First-principles data

With GGA-PBEsol, we obtain for Hf2ZrTiO8 [Pm] (-2.4% uniaxial strain along [001]) a calculated smallest direct gap of 2.993 eV. Calculations on Al5P3As2 [R3m] (+2% uniaxial strain along [0001], other dimensions held) with HSEsol yield a calculated smallest direct gap of 2.828 eV. With HSE06@PBE, we obtain for Ga2Al2P3As [Cm] a calculated smallest direct gap of 1.984 eV. With r2SCAN meta-GGA, we obtain for Ti3SiGe4 [P3m1] a calculated smallest direct gap of 0.327 eV. With GGA-PBEsol, we obtain for C5SnN8 [I-4] (at 3 GPa) a calculated smallest direct gap of 1.279 eV. With HSE06 hybrid DFT, we obtain for Hf2TiSiO8 [I-4m2] (+2% biaxial strain in the (001) plane) a calculated smallest direct gap of 5.708 eV. Calculations on InGaAl2N4 [P-42m] (+1.5% biaxial strain in the (100) plane) with GGA-PBEsol yield a calculated smallest direct gap of 1.903 eV. Calculations on ZrSn4S8Se2 [P3m1] (+1% biaxial strain in the (0001) plane) with HSE06@PBE yield a calculated smallest direct gap of 1.959 eV. Calculations on Ge3Si3N8 [R3] (+2.4% biaxial strain in the (10-10) plane) with HSE06@PBE yield a calculated smallest direct gap of 3.875 eV. Calculations on h-boron nitride [P6_3/mmc] (+3% biaxial strain in the (0001) plane) with HSE06@PBE yield a calculated smallest direct gap of 4.596 eV. In experiments on BN (hexagonal (layered), P63/mmc), the smallest direct gap is 6.42 eV (film, 300 K, photocurrent excitation spectroscopy). With GW (G₀W₀@PBE), we obtain for rhombohedral KNbO3 [R3m] (-0.8% biaxial strain in the (0001) plane) a calculated smallest direct gap of 4.676 eV. With GGA-PBE, we obtain for W3MoO12 [Pmm2] (+1.6% biaxial strain in the (001) plane, other dimensions held) a calculated smallest direct gap of 0.251 eV. With HSE06@PBE, we obtain for Sn5Ge3O8 [Cm] a calculated smallest direct gap of 2.219 eV. Calculations on In2Ga2P3As [Cm] with PBE+D3 yield a calculated smallest direct gap of 0.661 eV. Calculations on gallium nitride with vdW-DF-C09 yield a calculated smallest direct gap of 1.822 eV. In experiments on GaN (P63mc), the band gap is 3.4 eV (bulk). Calculations on K2NaCl3 [I4/mmm] (-1% biaxial strain in the (001) plane) with r2SCAN meta-GGA yield a calculated smallest direct gap of 5.623 eV. Calculations on B6N5P [Cm] (-1.2% biaxial strain in the (001) plane) with HSE06@PBE yield a calculated smallest direct gap of 3.036 eV. With GW (G₀W₀@LDA), we obtain for ZnTe [P6422] a calculated smallest direct gap of 0.951 eV. When ZnTe (F-43m) is measured, the band gap is 2.26 eV. With GGA-PBEsol, we obtain for GeSiC2 [R3m] a calculated smallest direct gap of 2.622 eV. With HSE06@PBE, we obtain for InOF [Fddd] (+2.25% shear strain between [100] and [010]) a calculated smallest direct gap of 3.036 eV. Calculations on Al4P2BiSb [Pmm2] (+1.2% uniaxial strain along [010]) with DFT-LDA yield a calculated smallest direct gap of 0.167 eV. With HSE06 hybrid DFT, we obtain for Ce3HfO8 [P4/mmm] a calculated smallest direct gap of 3.652 eV. Calculations on Mg4CdZnAs4 [Pm] with HSE06@PBE yield a calculated smallest direct gap of 1.127 eV. With r2SCAN meta-GGA, we obtain for Na4GeO3 [Cc] a calculated smallest direct gap of 2.441 eV.